Calculated properties

Within DFT (LDA), an ultrathin sheet of NbMoSe₄ (Pmma) (1 layer) is found to have a work function of 5.72 eV. Within DFT-PBEsol, the (010) surface of MnP-type PdGe (Pnma) (7.1 Å film) is found to have a mean distance to the nearest neighbour of 2.451 Å, a distance between the film's outermost nuclei of 5.170 Å and a shortest distance between two atoms of 2.427 Å. Within DFT-r2SCAN, a zinc-for-aluminum substitution (site 3 of 4) in TiMoAl₄ (Amm2) (1 in 24) is found to have a density of states within about 0.4 eV of the Fermi level of 0.548 states/eV per atom. Within DFT-PBE, a (100)-oriented TiMo₃CN surface (Imm2) (8.5 Å film) is found to have a work function of 3.89 eV. An ultrathin sheet of W₄SSe₇ (Cm) (2 layers) was studied in r2SCAN+D3(BJ) (remark: doubtful), where its electron affinity equals 3.60 eV. Na₃BSe₃ (C2/c) was studied in HSE06@PBE, where its theoretical band gap equals 3.04 eV. a (110)-oriented InBTeF₄ surface (F4̄3m) (5.4 Å film) was studied in DFT-PBE (remark: doubtful: the cells may differ in a second way, such as a distortion that only some of them made, so their differences needn't come from the stated change), where its theoretical band gap equals 0.76 eV. A neutral antimony-site vacancy in Ga₂AlInAs₂BiSb (Pm) (32-atom cell, from the pure elements) was studied in DFT-PBEsol (remark: doubtful), where its defect formation energy equals 1.90 eV. An ultrathin sheet of InS (P6₃/mmc) (2 layers) was studied in HSE06@PBE, where its electron affinity equals 4.41 eV. Within DFT-r2SCAN, a (112̄0)-oriented Mg₂ZnO₃ surface (P3̄m1) (4.5 Å film) is found to have a surface energy of 2.32 J/m2. Within DFT-PBE, a (010)-oriented Sc₄AlGaN₆ surface (C2/m) (9.2 Å film) is found to have an electron affinity of 2.39 eV. A neutral bismuth-site vacancy in Au₂Bi (Fd3̄m) (24-atom cell) was studied in MS2, where its density of states within about 0.4 eV of the Fermi level equals 0.325 states/eV per atom. Within MACE-MPA-0 (machine-learned potential), TiIrO₄ (P2₁/c) (remark: without LO-TO splitting) is found to have a top optical phonon of 596 cm-1. Within DFT-PBEsol, a cadmium-for-gallium substitution (6-fold site) in Pt₂Ga₃ (P3̄m1) (3.7% Cd) is found to have a density of states within about 0.4 eV of the Fermi level of 0.235 states/eV per atom. a (010)-oriented orthorhombic NiGe surface (6.9 Å film) was studied in DFT-PBE, where its work function equals 4.53 eV. Within DFT-PBE, a (101)-oriented Bi₂O₂Te surface (I4/mmm) (7.6 Å film) is found to have an ionization energy of 4.36 eV. When bulk Ge2SSe (alloy, Pnma) is measured, the smallest direct gap is 1.38 eV (polarised absorption and photoreflectance). Within HSE06@PBE, an ultrathin sheet of Ge₂SSe (Pmc2₁) (4 layers) is found to have a theoretical smallest direct gap of 1.551 eV. a (112̄0)-oriented Pb₂SnSe₃ surface (P3̄m1) (6.4 Å film) was studied in r2SCAN+rVV10, where its surface energy equals 0.67 J/m2. A neutral tellurium-site vacancy (next to 2 Bi and 1 Sb) in a sheet of BiSbTe₃ (20-atom cell) was studied in DFT-PBEsol, where its height between the outermost atoms equals 7.381 Å, its mean outward shift of the defect site's first shell of neighbours equals -0.076 Å and its largest shift of a host atom equals 0.201 Å. A neutral indium-site vacancy in InGaAl₂N₄ (P4̄2m) (32-atom cell, from the pure elements) was studied in DFT (LDA) (remark: doubtful: it includes the strain energy of another functional's geometry), where its defect formation energy equals 6.66 eV. Within DFT-PBEsol, AuCu₂Sn₃ (C2/m) (remark: without LO-TO splitting) is found to have a top optical phonon of 229 cm-1. Within PBE+D3(BJ), an ultrathin sheet of NbMoS₂Se₂ (Pm) (1 layer) is found to have a mean distance to the nearest neighbour of 2.461 Å, a height between the outermost atoms of 3.336 Å, a lattice constant a of 3.307 Å and a lattice constant b of 5.723 Å. Within DFT-PBEsol, a zinc-for-sodium substitution (next to 6 Li, 1 Se and 3 Te) in Na₂Li₂TeSe (R3m) (25% Zn) is found to have a lattice constant a of 4.756 Å, a lattice constant c of 22.08 Å, a mean distance from the doped site to its 10 nearest neighbours of 3.101 Å and a change in volume per atom of -2.757 %. Sc substituting for Hf (next to 4 S and 2 Se) in Hf3ZrS5Se3 (Cm) (1 in 6) was studied in PBE+D3(BJ) (remark: doubtful), where its substitution energy equals 0.20 eV.